Al3Ga in Pm-3m, no. 221 was studied in HSE06, where its bulk modulus B equals 73 GPa.

FeCo2Ni in P4/mmm, no. 123 (keeping the WCo2Ni lattice) was studied in PBEsol, where its bulk modulus B equals 163 GPa.

Ag3BrI2 in Imm2, no. 44 was studied in PBEsol, where its bulk modulus B equals 35 GPa.

Within SevenNet-0+D3(BJ) (machine-learned potential), Ba5Bi2OTe in P4/mmm, no. 123 is found to have a bulk modulus B of 33 GPa.

Within PBEsol, ZrNiSi3 in Cmmm, no. 65 is found to have a bulk modulus B of 159 GPa.

RuIrNi2Al4 in Pmm2, no. 25 was studied in PET-OMat-S (machine-learned potential), where its bulk modulus B equals 183 GPa.

Ba2EuSb2 in P-3m1 was studied in r2SCAN, where its bulk modulus B equals 28 GPa.

YTi3N4 in P6_3/mmc, no. 194 (keeping the YHf3N4 lattice) was studied in PET-OMAD-S (machine-learned potential), where its bulk modulus B equals 130 GPa.

Within r2SCAN, CsCuO in I4/mmm, no. 139 is found to have a bulk modulus B of 27 GPa.

Ba5Bi2OSe in P4/mmm, no. 123 (keeping the Ba5Bi2OTe lattice) was studied in PBEsol, where its bulk modulus B equals 31 GPa.

HfSnS2Se2 in C2/m was studied in r²SCAN+rVV10, where its bulk modulus B equals 32 GPa.

Rb2SrF2I2 in I4/mmm, no. 139 was studied in SevenNet-0 (machine-learned potential), where its bulk modulus B equals 19 GPa.

Hf2NbGa2 in P4/mbm (on the lattice of Ta2NbGa2) was studied in PBEsol, where its bulk modulus B equals 212 GPa.

Within HSE06, CaAg6Ge2 in P4/mmm, no. 123 (keeping the CaAg6Sn2 lattice) is found to have a bulk modulus B of 39 GPa.

Within SevenNet-0 (machine-learned potential), CoCu2Al3 in P4/mmm (remark: doubtful: it relaxed to a cell whose proportions differ from the given one's by over 8%) is found to have a bulk modulus B of 120 GPa.

Pb4Mg2Se5Te in P-3m1, no. 164 was studied in PBEsol, where its bulk modulus B equals 55 GPa.

Within PET-OMat-S (machine-learned potential), In2AlP2Sb in P-3m1 is found to have a bulk modulus B of 67 GPa.

KTaO2 in R3m, no. 160 was studied in LDA, where its bulk modulus B equals 172 GPa.

Within MACE-MPA-0 (machine-learned potential), LaY5IrSe2 in Amm2 is found to have a bulk modulus B of 61 GPa.

Within MACE-MPA-0 (machine-learned potential), YCu in Cmcm, no. 63 is found to have a bulk modulus B of 61 GPa. As measured, YCu (Pm-3m) has a bulk modulus of 70.1 GPa (single crystal, from measured single-crystal elastic constants).

Within PET-OMat-S (machine-learned potential), Au5AgSb in P4/mmm, no. 123 is found to have a bulk modulus B of 96 GPa.

TaW5Ti in Fmm2, no. 42 was studied in PBEsol, where its bulk modulus B equals 268 GPa.

Within PBEsol, Cu3GaTe4 in I-42m, no. 121 (keeping the Ag3GaTe4 lattice) is found to have a bulk modulus B of 25 GPa.

TaCo in Cmcm was studied in r2SCAN, where its bulk modulus B equals 248 GPa.

Ru2CoNiAl4 in P4mm was studied in PBEsol, where its bulk modulus B equals 198 GPa.

K2PdO2 in Cmc2_1, no. 36 was studied in MACE-MPA-0 (machine-learned potential), where its bulk modulus B equals 41 GPa.

LuAgTeSe in P2/m, no. 10 was studied in PET-MAD-S 1.6 (machine-learned potential), where its bulk modulus B equals 51 GPa.

Within PBEsol, TiZnGa in P6_3/mmc, no. 194 is found to have a bulk modulus B of 125 GPa.

K2InH5 in P4/mmm, no. 123 was studied in r2SCAN, where its bulk modulus B equals 18 GPa.

LuInSe2 in R-3m was studied in PBEsol, where its bulk modulus B equals 44 GPa.

CrMnAl2 in P4/mmm, no. 123 was studied in PET-OMat-S (machine-learned potential), where its bulk modulus B equals 113 GPa.

AlSr2NbO6 in P4/mmm, no. 123 was studied in MACE-MPA-0 (machine-learned potential), where its bulk modulus B equals 158 GPa.